MnCoGe (I4mm) was studied in HSE06 (remark: doubtful: it relaxed to a cell whose proportions differ from the given one's by over 8%), where its density of states within about 0.2 eV of the Fermi energy equals 0.161 states/eV per atom, its spin polarisation of the electronic states near the Fermi level equals 43.30 % and its maximum atom-resolved spin moment equals 4.142 Bohr magnetons. Experiment gives MnCoGe (hexagonal Ni2In-type, P63/mmc) an ordered moment of 2.4 μB (for Mn, NMR).
Mg2In3GaO8 (R-3m) was studied in PBEsol, where its hole effective mass (harmonic mean over directions) equals 1.321 m0.